Computed values

NaOsO3 in R-3c
functional: CHGNet 0.3.0 (machine-learned potential)
volume: 11.2 Å³ per atom

IrAg2CuAl4 in P3m1
functional: vdW-DF3-opt2
volume: 15.8 Å³ per atom

Cs3Bi2Br9 perovskite
functional: PET-OMat-S (machine-learned potential)
volume: 42.3 Å³ per atom
measured: volume 38.79 Å³/atom (diffraction)

Ca2AuPd in P4/mmm
functional: DFT-LDA
volume: 20.8 Å³ per atom

BaSrMgWO6 in F-43m
functional: GGA-PBEsol
volume: 12.8 Å³ per atom

Si7C in Pmm2
functional: HSE03
volume: 17.2 Å³ per atom

Ca4N2ClI in R-3m
functional: r²SCAN
volume: 20.8 Å³ per atom

Zr2Co2Ag in Immm
functional: r²SCAN
volume: 16.6 Å³ per atom